| crystal | space group | system | functional | remark | result | experiment |
|---|---|---|---|---|---|---|
| BaRh2Sb2 | I4/mmm | - | DFT-PBEsol | - | B0 68 GPa | - |
| orthorhombic ordered PbGe0.25Sn0.75 | Amm2 | -2.4% biaxial strain parallel to (010), zero out-of-plane strain | DFT-PBEsol | - | DOS within ~0.2 eV of EF 0.162 states/eV per atom; elastic strain energy 11.76 meV atom⁻¹; average in-plane normal stress (+ tensile, − compressive) -2.276 GPa | - |
| monoclinic Mg2HfTiN4 | P2/m | - | DFT-r2SCAN | - | formation energy from the elements -1.59 eV/atom | - |
| cubic Ba2GaBiO6 | Fm-3m | - | MACE-MPA-0+D3(BJ) (machine-learned potential) | - | formation energy from the elements -2.18 eV/atom | - |
| orthorhombic Rb4HCl3 | Cmmm | - | DFT-PBEsol | - | θD from elastic constants 176.2 K | - |
| PoCl | C2/m | - | HLE17 | doubtful | harmonic average of the effective mass of holes over crystal directions 1.542 m₀ | - |
| tetragonal Ag2CdI4 | I-42m | -1.2% biaxial strain parallel to (100) | DFT-HSE06 | - | computed smallest valence-to-conduction band gap at the same k-point 2.948 eV; elastic strain energy 0.513 meV atom⁻¹; average in-plane normal stress (+ tensile, − compressive) -0.176 GPa | - |
| orthorhombic Ag2In | Cmcm | -1.5% biaxial strain parallel to (001) | HISS | - | computed band gap 0.00 eV | - |
| cubic AgSnBi | F-43m | - | DFT (LDA) | - | lowest optical phonon frequency at Γ (imaginary shown as negative) 76.16 cm⁻¹ | - |
| orthorhombic CdZn3S2Se2 | Amm2 | - | PET-OMAD-S (machine-learned potential) | - | lowest optical phonon frequency at Γ (imaginary shown as negative) 41.15 cm⁻¹; average lattice thermal conductivity at 300 K 7.661 W/m-K; direction-averaged lattice contribution to the thermal conductivity at 300 K with every element isotopically pure 7.939 W/m-K | - |
| trigonal Ca2MgSe3 | P-3m1 | - | evGW0@PBEsol | - | computed smallest valence-to-conduction band gap at the same k-point 4.131 eV | - |
| rhombohedral RbAgBr2 | R-3m | using the RbKBr2 cell parameters | r2SCAN0+SOC | - | computed band gap 4.30 eV | - |
| hexagonal ZrPtGa | P63/mmc | - | DFT-r2SCAN | - | lowest optical phonon frequency at Γ (imaginary shown as negative) 41.36 cm⁻¹ | - |
| B1 SrS | - | under uniaxial strain of +0.8% in the [111] direction | DFT-HSE06 | - | computed smallest valence-to-conduction band gap at the same k-point 3.980 eV | unstrained SrS (NaCl type, Fm-3m): smallest direct gap 4.83 eV (single crystal, 2 K, direct gap at X point) |
| orthorhombic CdV2O6 | Amm2 | - | DFT-r2SCAN | - | electron band mass 1.63 m₀ | - |
| wurtzite BP | - | under uniaxial strain of +3% in the [11-20] direction | DFT-PBEsol | - | elastic strain energy 12.18 meV atom⁻¹; σ (uniaxial, tension positive) 11.13 GPa | - |
| monoclinic Ag2VPO6 | C2/m | at a pressure of 8 GPa | r2SCAN+D3(BJ)-ATM | - | average ε∞ 4.982; direction-averaged n(0) 2.232 | - |
| monoclinic HfZr2C2 | C2/m | - | vdW-DF3-opt1 | - | computed band gap 0.00 eV | - |
| theta-Al2Cu | I4/mcm | - | PET-OMAD-S (machine-learned potential) | - | elastic stiffness coefficient c44 29.25 GPa; VRH Poisson's ratio 0.344; speed of sound (longitudinal, polycrystalline) 5.744 km/s; vt (polycrystal) 2.802 km/s; θD from elastic constants 384.7 K | Poisson's ratio 0.34 (4.2 K, ultrasonic pulse-echo), Debye temperature 402 K (single crystal, from elastic constants, pulse-echo-overlap elastic constants at 4.2 K) |
| tetragonal Ni6GeAs | P4/mmm | - | DFT-PBEsol | - | bulk resistivity at room temperature 28.0 μΩ·cm | - |
| CsNa2SbSeS3 | Cm | - | r2SCAN+SOC | - | formation energy from the elements -1.01 eV/atom | - |
| monoclinic Mg3Zn2S3Se2 | Cm | - | MACE-MPA-0 (machine-learned potential) | - | Voigt–Reuss–Hill shear modulus 21.79 GPa; VRH Young's modulus 57.87 GPa; Γ-point frequency of the computational cell's topmost phonon branch 334.4 cm⁻¹; mixing energy relative to Zn5S3Se2 and Mg5S3Se2 in the Cm structure 19.71 meV atom⁻¹; VRH Poisson's ratio 0.328; speed of sound (longitudinal, polycrystalline) 5.122 km/s | - |
| tetragonal La4Pd3O8 | I4/mmm | +1.6% biaxial strain parallel to (001) | MACE-MPA-0 (machine-learned potential) | without LO-TO splitting | top zone-centre optical mode 494 cm⁻¹ | - |
| tetragonal Ba2Al4Si3As | P-4m2 | - | PET-MAD-S 1.6 (machine-learned potential) | - | formation energy from the elements -0.35 eV/atom | - |